Simulation summary

intermetallic Nb2MoAu (space group P4/mmm) was studied in DFT (PBEsol), where its density of states within about 0.2 eV of the Fermi level equals 0.866 states/eV per atom, its mean Fermi velocity equals 3.737 10⁵ m/s, its shear modulus (Hill average) equals 58.66 GPa, its Young's modulus (Hill average) equals 161.0 GPa, its elastic constant C11 equals 293.2 GPa and its elastic constant C12 equals 180.4 GPa.

Within DFT (PBEsol), intermetallic BaCu2Al (space group P63/mmc) is found to have a volume of 22.2 Å³ per atom.

Ru7Al2 (space group P-3m1) (on the lattice of Fe7Al2) was studied in DFT (PBEsol), where its mean distance to the nearest neighbour equals 2.383 Å and its mean distance from the Ru site to its first shell of neighbours equals 2.542 Å.

the strontium indium bismuth oxide Sr2InBiO6 (space group C2/m) was studied in DFT (r2SCAN), where its lowest optical phonon at the zone centre (negative if imaginary) equals 67.81 cm⁻¹, its mean electronic relative permittivity equals 4.766 and its long-wavelength refractive index (mean over directions) equals 2.183.

intermetallic Ta3Ir5 (space group Amm2) (P = 12 GPa) was studied in PET-MAD-S 1.6 (machine-learned potential), where its volume equals 14.8 Å³ per atom.

SrZrN2 (space group R-3m) was studied in DFT (PBEsol), where its volume equals 14.2 Å³ per atom.

Within BEEF-vdW, CoCuCrS4 (space group P222) is found to have a volume of 22.2 Å³ per atom.

Ga6AlP5As2 (space group R3m) was studied in PET-OMat-S (machine-learned potential), where its bulk modulus equals 72 GPa.

the indium manganese gallium fluoride InMnGaF6 (space group P312) (-3% isotropic strain within the (0001) plane) was studied in PBEsol0, where its magnetic moment equals 0.56 μB per atom.

Within DFT (PBEsol), CeNI (space group P4/nmm) (remark: doubtful) is found to have an electron effective mass of 5.90 electron masses.

Within PET-MAD-S 1.6 (machine-learned potential), Cs2SICl3Br2 (space group Fmm2) is found to have a shear modulus (Hill average) of 7.05 GPa, a Young's modulus (Hill average) of 17.27 GPa, a highest zone-centre vibration of the computed cell of 322.4 cm⁻¹, an energy of mixing from Cs2SCl4Br2 and Cs2SI4Br2 in the I4/mmm structure of 15.82 meV/atom, a Poisson's ratio (Hill average) of 0.225 and a longitudinal speed of sound in a polycrystal of 2.310 km/s.

Within PET-OMat-S (machine-learned potential), ordered Sc0.5In0.5N (space group P4/nmm) is found to have a volume of 12.3 Å³ per atom.

Within optB88-vdW, intermetallic Li3LaBi2 (space group P-3m1) is found to have a volume of 24.7 Å³ per atom. As measured, it has a volume of 24.06 Å³/atom (200 K, diffraction).

Within DFT-LDA, S (space group Cmcm) (remark: doubtful: it relaxed to a cell whose proportions differ from the given one's by over 8%) is found to have a lowest optical phonon at the zone centre (negative if imaginary) of 72.95 cm⁻¹.

HfSi2GeO8 (space group Cmm2) was studied in hybrid DFT (HSE06), where its formation energy equals -2.56 eV per atom.

Within r2SCAN+rVV10, Cu2Sb-type manganese aluminum germanide (P = 10 GPa) is found to have a magnetic moment of 0.73 μB per atom. In the lab, MnAlGe (Cu2Sb type, P4/nmm) at ambient pressure shows a saturation moment per atom of 0.567 μB.

intermetallic MgAu2Sn (space group Pm) was studied in HSE12, where its density of states within about 0.2 eV of the Fermi level equals 0.268 states/eV per atom and its mean Fermi velocity equals 10.30 10⁵ m/s.

Ba2Pb2P2O (space group I4/mmm) was studied in DFT (r2SCAN), where its density equals 6.451 g/cm³, its mean distance to the nearest neighbour equals 2.767 Å, its lattice constant a equals 4.898 Å, its lattice constant c equals 16.46 Å and its mean distance from the Pb site to its 2 nearest neighbours equals 2.449 Å.

Within mBJ, the cesium zinc arsenide CsZnAs (space group C2/m) is found to have an electron effective mass of 0.31 electron masses.

Within hybrid DFT (HSE06), WRu2Ag (space group Cmcm) (on the lattice of WRu2Ir) is found to have a density of states within about 0.2 eV of the Fermi level of 0.632 states/eV per atom.

Within SevenNet-l3i5 (machine-learned potential), the lead copper zinc oxide Pb2CuZnO4 (space group P4/mmm) is found to have a formation energy of -0.84 eV per atom.

Cs2Au2HfSe3S (space group P1) was studied in DFT (PBEsol) (remark: doubtful), where its hole mass (harmonic mean over directions) equals 0.696 m_e.

Within DFT (r2SCAN), ordered AlAs0.4Sb0.6 (space group I-4m2) (-1% isotropic strain within the (001) plane) is found to have a theoretical band gap of 1.14 eV.

Within DD-PBE0+SOC, ordered Hg0.25Zn0.75S0.5Se0.5 (space group Pm) is found to have a theoretical band gap of 1.75 eV.

Within DSH, ordered Cd0.2Zn0.8S0.6Se0.4 (space group R3m) (keeping the MgZn4S3Se2 lattice) is found to have a theoretical band gap of 2.91 eV.

Within DFT (r2SCAN), the zinc indium selenide Zn3In2Se6 (space group R3) is found to have a mean electronic relative permittivity of 6.628 and a long-wavelength refractive index (mean over directions) of 2.575.

Within DFT (PBEsol), ordered Cs0.5Rb1.5NiO2 (space group Amm2) (remark: without LO-TO splitting) is found to have a highest zone-center phonon of 839 cm⁻¹.

Within DFT (PBEsol), ZrVSb (space group I4/mmm) is found to have a lowest optical phonon at the zone centre (negative if imaginary) of 94.09 cm⁻¹.

CaICl (space group C2/m) was studied in DFT-LDA, where its electron effective mass equals 0.86 electron masses.

the magnesium zinc oxide Mg6ZnO7 (space group I4/mmm) (+2.4% isotropic strain within the (110) plane) was studied in WC, where its theoretical band gap equals 2.62 eV.

Within hybrid DFT (HSE06), Ag2InAlO4 (space group P-3m1) is found to have a theoretical smallest direct gap of 3.018 eV.

Within DFT (PBEsol), Ti4CN3 (space group Pmmm) is found to have a formation energy of -1.70 eV per atom.